Simulation summary

tetragonal Ti$_2$CS$_2$ (#139)
functional: rev-vdW-DF2
volume: 17.4 Å³/atom

monoclinic InAlO$_3$ (#8)
functional: SevenNet-l3i5 (machine-learned potential)
volume: 11.8 Å³/atom

BiO$_{6}$ScTi$_{2}$ (P4/mmm)
functional: PET-OMat-S (machine-learned potential)
volume: 11.9 Å³/atom

monoclinic In$_6$PAs$_5$ (#8)
functional: MACE-MPA-0 (machine-learned potential)
volume: 29.1 Å³/atom

RuCoNiSi6 (P3m1), at 20 GPa
functional: PBE
volume: 12.5 Å³/atom

cubic Ca$_6$TiO$_8$ (#225)
functional: PBE
volume: 14.2 Å³/atom

B2 PtAl, under biaxial strain of -1.5% in the (001) plane
functional: PET-OMAD-S (machine-learned potential)
volume: 14.3 Å³/atom

monoclinic CSi$_3$O$_8$ (#5)
functional: MACE-MPA-0+D3(BJ) (machine-learned potential)
volume: 11.6 Å³/atom

BaSrTi2O6 (Imm2), +0.75% biaxial strain in the (001) plane
functional: rigid-ion Morse (force field)
remark: doubtful
volume: 12.6 Å³/atom

tetragonal ordered InP$_{0.5}$As$_{0.5}$ (#115)
functional: r²SCAN
volume: 27.1 Å³/atom

In7NP6 (Imm2)
functional: PBEsol
volume: 23.7 Å³/atom

monoclinic Ni$_3$Cu$_3$InBi (#6), under biaxial strain of -0.5% in the (001) plane
functional: LDA
volume: 13.3 Å³/atom

orthorhombic FeNiB (#46)
functional: PET-OMat-S (machine-learned potential)
volume: 8.9 Å³/atom

Hf3Nb4C3N4 (Cm)
functional: PBEsol
volume: 11.2 Å³/atom

monoclinic ordered Hf$_{0.5}$Ti$_{0.5}$Mo (#10)
functional: PBE
volume: 17.2 Å³/atom

trigonal TiO$_2$ (#154)
functional: rigid-ion Morse (force field)
volume: 19.2 Å³/atom
measured: TiO2 (P42/mnm): volume = 10.38 Å³/atom (diffraction)

orthorhombic IrCoNiSi$_6$ (#44)
functional: LDA
volume: 13.4 Å³/atom

cubic SrNbO$_3$, under uniaxial strain of -1% in the [110] direction
functional: PBE
volume: 13.4 Å³/atom
measured: unstrained SrNbO3 (Pnma): volume = 13.07 Å³/atom (diffraction)

tetragonal LaCoAgSi$_2$ (#119)
functional: PET-OMat-S (machine-learned potential)
volume: 18.0 Å³/atom

Li2PtGa (F-43m)
functional: rSCAN
volume: 13.6 Å³/atom
measured: volume = 13.97 Å³/atom (diffraction)

trigonal Al$_2$ScN$_3$ (#156), under uniaxial strain of +3% in the [1$\bar{1}$00] direction
functional: PBEsol
volume: 11.8 Å³/atom

monoclinic GeSi$_3$C (#8), under biaxial strain of +2% in the (001) plane
functional: PBEsol
volume: 16.6 Å³/atom

trigonal CoAl$_2$ (#164)
functional: PBEsol
volume: 13.3 Å³/atom

orthorhombic Pt$_3$GeSi (#63), under biaxial strain of -1% in the (001) plane
functional: r²SCAN
volume: 15.4 Å³/atom